In the lab, KCO3 (P21/c) shows a volume of 15.33 Å³/atom (diffraction). We ran DFT-LDA on KCO3 (potassium peroxodicarbonate) (space group R-3c, #167) and found that its volume is 15.5 A^3/atom.
When WNi (space group Pmma, #51) is calculated with HSEsol+SOC, the volume is 12.7 A^3/atom.
We ran r2SCAN meta-GGA on GaAl3N3As (space group P3m1, #156) and found that its volume is 13.2 A^3/atom.
We ran DFT (PBEsol) on Li3H3I2ClBr3 (space group Cm) and found that its volume is 24.5 A^3/atom.